Computed values

| crystal | symmetry | system | theory | remark | result | experiment |
|---|---|---|---|---|---|---|
| ordered Cd₀.₄Zn₀.₆S₀.₆Se₀.₄ | Imm2, No. 44 | (010) in-plane biaxial strain of +3%, no out-of-plane cell relaxation | DFT-LDA | - | ΔE vs. the undeformed cell 19.24 meV atom⁻¹; mean biaxial stress (tension positive) 4.367 GPa | - |
| tetragonal SRO | I4/mcm, No. 140 | (110) plane strained biaxially by -0.5% | HSE | - | N(E) within ~0.2 eV of EF 0.179 states/eV per atom; degree of spin polarisation around EF -99.99 %; largest local spin magnetic moment μ_spin 1.251 μB; ΔE vs. the undeformed cell 0.839 meV atom⁻¹; mean biaxial stress (tension positive) -2.168 GPa | SrRuO3 (Pnma): ordered moment 1.4 μB (for Ru, at a low temperature, by neutron diffraction, on a powder) |
| RbMg4Sb3 | P4/mmm | - | GGA-PBEsol | - | incompressibility 23 GPa | - |
| Ag₇Ni | Fm-3m, No. 225 | - | GGA-PBEsol | - | N(E) within ~0.2 eV of EF 0.300 states/eV per atom; Hill shear modulus 41.46 GPa; Hill Young's modulus EH 112.4 GPa; c11 158.3 GPa; c12 114.5 GPa; c44 63.51 GPa | - |
| Rh₄W | I4/mmm, No. 139 | - | PBEsol+SOC | - | N(E) within ~0.2 eV of EF 1.068 states/eV per atom | - |
| Hg3Mg2Zn2Se7 | P1 | - | DFT-LDA | doubtful: it includes the strain energy of another functional's geometry | ΔH_mix relative to Hg₃Zn₄Se₇ (R3) and Hg₃Mg₄Se₇ (R3) 2.419 meV atom⁻¹ | - |
| CsLaMo2O8 | P-3m1 | - | BEEF-vdW | - | Hill shear modulus 10.22 GPa; Hill Young's modulus EH 25.23 GPa; c11 43.88 GPa; c12 21.75 GPa; c13 6.98 GPa | - |
| α-rubidium azide | I4/mcm, No. 140 | - | GGA-PBEsol | - | average high-frequency dielectric constant 2.598; directionally averaged long-wavelength refractive index 1.612; birefringence Δn (ne − no) -0.212 | - |